DFT results

With DFT (PBEsol), we obtain for TaNb2Mo2W6 intermetallic in Cm an atomic volume of 16.0 Å^3/atom.
As measured, unstrained BaMoO4 (I41/a) has a volume of 16.67 Å³/atom (298 K, diffraction). Calculations on tetragonal barium molybdate ((001)-plane biaxial strain: -3%) with r2SCAN meta-GGA yield an atomic volume of 16.3 Å^3/atom.
Calculations on Au2Pb5 in R-3m (at 1.5 GPa) with r2SCAN meta-GGA yield an atomic volume of 28.4 Å^3/atom.
With GFN1-xTB (tight binding), we obtain for ordered MoS0.5Se1.5 in Cm (remark: doubtful: it relaxed to a cell whose proportions differ from the given one's by over 8%) an atomic volume of 19.6 Å^3/atom.
Calculations on MgY2 intermetallic in I4/mmm ((100)-plane biaxial strain: +0.75%) with r²SCAN+SOC yield an atomic volume of 29.9 Å^3/atom.
Calculations on 3R-indium monoselenide with rev-vdW-DF2 yield an atomic volume of 29.9 Å^3/atom.
With MACE-MPA-0 (machine-learned potential), we obtain for PtAg3 intermetallic in Pm-3m an atomic volume of 17.2 Å^3/atom.
Calculations on Ca3CdO4 in Pmmm with MACE-MPA-0 (machine-learned potential) yield an atomic volume of 14.0 Å^3/atom.
With DFT-LDA, we obtain for strontium sulfite in P21/m an atomic volume of 13.1 Å^3/atom.
Calculations on Ti2ZnGa intermetallic in P4/mmm ((001)-plane biaxial strain: +2.4%) with PET-OMat-S (machine-learned potential) yield an atomic volume of 15.8 Å^3/atom.
With DFT (PBEsol), we obtain for the magnesium gallium hafnium oxide MgGa2HfO6 in R3 an atomic volume of 10.5 Å^3/atom.
Calculations on ordered GaP0.5Sb0.5 in P3m1 (P3m1 configuration, 38% heteroatomic pairs) with SevenNet-0 (machine-learned potential) yield an atomic volume of 24.9 Å^3/atom.